Simulation summary

Within DFT (LDA), monoclinic ordered WS1.25Te0.75 [Pm] (remark: doubtful: the gap is so narrow that the bands may be inverted) is found to have an effective mass of electrons of 0.42 mₑ.

2H-tungsten diselenide (+2% (0001) biaxial strain, out-of-plane dimension fixed) was studied in DFT (LDA), where its energy relative to the unstrained structure equals 11.69 meV per atom and its ⟨σ∥⟩ (tension positive) equals 4.624 GPa.

Within DFT (LDA), HfZrO4 [P-4m2] is found to have an effective mass of electrons of 0.77 mₑ.

rhombohedral ordered AlAs0.5Sb0.5 [R3m] was studied in rSCAN, where its calculated energy gap equals 1.0 eV.

Pb2GeSiO8 [C2/m] was studied in DFT-PBE, where its atomic volume equals 12 A^3/atom.

orthorhombic ZnSiN2 [Pna21] was studied in DFT-PBE (remark: doubtful), where its enthalpy of formation equals -0.7 eV/atom.

Within DFT (LDA), Mo3ReS8 [P-6m2] (-4.5% uniaxial strain along [1-100]) is found to have a N(E) within ~0.4 eV of EF of 0.234 states/eV per atom.

Within rev-vdW-DF2, hexagonal SnSe (tin selenide) [P63mc] is found to have an enthalpy of formation of -0.3 eV/atom. In experiments on SnSe (Pnma), the formation enthalpy is -88.7 kJ/mol, or -0.46 eV/atom (298.15 K).

Within DFT-PBE, Ta3W2Ru5 [P2/m] is found to have an atomic volume of 16 A^3/atom.

Within GFN1-xTB (tight binding), hexagonal ordered Ge0.75Si0.25 [P63mc] ((0001) in-plane biaxial strain of -0.8%) is found to have an energy relative to the unstrained structure of 1.486 meV per atom and a ⟨σ∥⟩ (tension positive) of -1.266 GPa.

rock-salt PbSe [Fm-3m] was studied in PET-OMAD-S (machine-learned potential), where its atomic volume equals 28 A^3/atom. Measurements on it find a volume of 28.67 Å³/atom (298 K, diffraction).

Within DFT-PBEsol, tetragonal ordered Zr0.75Hf0.25O2 [P-4m2] (remark: doubtful) is found to have a directionally averaged hole effective mass (harmonic mean) of 1.642 mₑ.

InAlGe [P63/mmc] was studied in PET-OMat-S (machine-learned potential), where its atomic volume equals 24 A^3/atom.

Pt8GeSi3 [P2/m] (+0.5% biaxial strain in the (001) plane) was studied in DFT-PBEsol, where its lattice parameter a equals 4.122 Å, its length of lattice vector b equals 5.600 Å, its unit-cell parameter c equals 8.162 Å, its volumetric mass density equals 15.19 g/cm^3, its ⟨dNN⟩ equals 2.456 Å and its shortest Si–X distance (X in the first shell) equals 2.433 Å.

rhombohedral In3GaP3As [R3m] ((0001) in-plane biaxial strain of -1%) was studied in DFT-PBE, where its energy relative to the unstrained structure equals 2.079 meV per atom and its ⟨σ∥⟩ (tension positive) equals -1.298 GPa.

Within r2SCAN+D3(BJ), orthorhombic Hg2TeO3 (mercury(I) tellurite) [Pma2] is found to have an atomic volume of 20 A^3/atom. Experiment gives it a volume of 19.69 Å³/atom (diffraction).

Within DFT-PBE, cubic Mo2Co [Fm-3m] is found to have a N(E) within ~0.2 eV of EF of 1.240 states/eV per atom and an avg. Fermi velocity vF of 3.427 10⁵ m/s.

Within PET-OMAD-S (machine-learned potential), trigonal ordered Cd0.8Hg0.2S [P3m1] (-1.6% strain applied along the [0001] axis) is found to have an energy relative to the unstrained structure of 1.217 meV per atom and a σ (uniaxial, tension positive) of -0.990 GPa.

tetragonal GeO2 (germanium dioxide) [I41/amd] was studied in DFT-PBEsol, where its calculated energy gap equals 1.8 eV. As measured, GeO2 (rutile, P42/mnm) has a band gap of 4.68 eV.

Within DFT-PBE, tetragonal Cu2ZnTiSe4 [I-42m] (remark: without LO-TO splitting) is found to have a highest phonon wavenumber at q = 0 (without LO–TO splitting) of 305 cm^-1.

Within DFT (LDA), trigonal Bi5AsSe3Te3 [P3m1] (remark: doubtful: it includes the strain energy of another functional's geometry) is found to have an enthalpy of formation of -0.2 eV/atom.

tetragonal AgSnAs [P42/mmc] was studied in DFT-PBEsol, where its second-order elastic constant C33 equals 48.31 GPa and its second-order elastic constant C44 equals 1.96 GPa.

orthorhombic Ni5Au7AgIn3 [Amm2] was studied in MACE-MPA-0 (machine-learned potential), where its atomic volume equals 17 A^3/atom.

tetragonal SnWO5 [I4mm] was studied in DFT-PBEsol, where its atomic volume equals 19 A^3/atom.